Simulation summary

Calculations on orthorhombic NiCrGdSmSi4 (space group Pmmn) with r2SCAN meta-GGA yield a shear modulus of 72 GPa and a Young's modulus of 178 GPa. With r2SCAN meta-GGA, we obtain for orthorhombic ordered Co2Ge0.5Si0.5 (space group Pmn2_1) a volume of 10.9 Å³ per atom. With r2SCAN meta-GGA, we obtain for tetragonal CuAgY2O4 (space group P-4m2) an energy of formation of -2.53 eV per atom. With r2SCAN+rVV10, we obtain for orthorhombic HgNa2Ge (space group Cmcm) a bulk modulus of 26 GPa. With r2SCAN meta-GGA, we obtain for cubic Fe4MoTi3 (space group Im-3m) a bulk modulus of 129 GPa. With r2SCAN+U, we obtain for rhombohedral Mo3Fe2Na4O14 (space group R3m) a shear modulus of 29 GPa and a Young's modulus of 76 GPa. Calculations on Ga2Te3 (space group Cc) with r2SCANh yield a calculated band gap of 1.44 eV. Experiment gives Ga2Te3 (defect zincblende, F-43m) a band gap of 1.35 eV. Calculations on a (101)-oriented surface of tetragonal HgLiO (space group I4/mmm) with r2SCAN meta-GGA yield an ionization potential of 5.54 eV. With r2SCAN meta-GGA, we obtain for orthorhombic AlBe2O2N (space group Cmc2_1) an energy of formation of -2.43 eV per atom. Calculations on MgRu2O5 (space group P-1) with r2SCAN meta-GGA yield a largest atomic moment of 1.09 μB and a magnetisation of 0.00 T. Calculations on monoclinic RuIn2O5 (space group C2/m) with r2SCAN meta-GGA yield a volume of 12.6 Å³ per atom. Calculations on orthorhombic Pd3Nd2Sb4 (space group Cmce) with r2SCAN+rVV10 yield an energy of formation of -0.86 eV per atom. With r2SCAN meta-GGA, we obtain for a (11-20)-oriented surface of rhombohedral HgLi2O2 (space group R-3m) a surface energy of 0.45 J/m². With r2SCAN+rVV10, we obtain for orthorhombic PdP (space group Pnma) (spin-restricted) a density of 7.86 g/cm³, a cohesive energy of 4.27 eV/atom and a states at Fermi level of 0.322 per eV per atom. With HSE06 with spin-orbit coupling, we obtain for rhombohedral CdHg2Se2 (space group R-3m) a band gap by HSE06 with spin-orbit coupling of 0.11 eV and an inversion energy by HSE06 (negative if inverted) of 0.46 eV. With r2SCAN meta-GGA, we obtain for rhombohedral DyFeO3 (dysprosium orthoferrite) (space group R3c) (remark: 4f levels left out) a calculated least direct gap of 2.07 eV. In experiments on DyFeO3 (Pnma), the band gap is 2.1 eV (nanostructure). Calculations on rhombohedral Cr16CoBeCd6S32 (space group R3m) with r2SCAN meta-GGA yield a net moment of 0.80 μB per atom. With r2SCAN+rVV10, we obtain for monoclinic Mg2LaAsS5 (space group Cc) an energy of formation of -1.47 eV per atom. With r2SCAN+rVV10, we obtain for Hg2ZnO3 (space group P21/c) a calculated least direct gap of 1.22 eV. Calculations on BiAlO4 (space group I41md) with r2SCAN+rVV10 yield a density of 7.44 g/cm³, an energy above competing phases of 84 meV/atom and a cohesive energy of 4.86 eV/atom. With r2SCAN meta-GGA, we obtain for orthorhombic UAgO4 (space group Cmmm) a volume of 13.9 Å³ per atom. With HSE06 hybrid DFT, we obtain for NiCoO2 (space group R-3m) a calculated least direct gap of 4.36 eV, a density of 6.65 g/cm³ and an energy above competing phases of 19 meV/atom. Calculations on GeRuO3 (space group P21/c) with r2SCAN meta-GGA yield a volume of 10.1 Å³ per atom. With diffusion Monte Carlo on cohesion (with LDA's fixed nodes), we obtain for monoclinic SbB3O6 (space group C2) a cohesive energy by diffusion Monte Carlo of 6.04 eV per atom.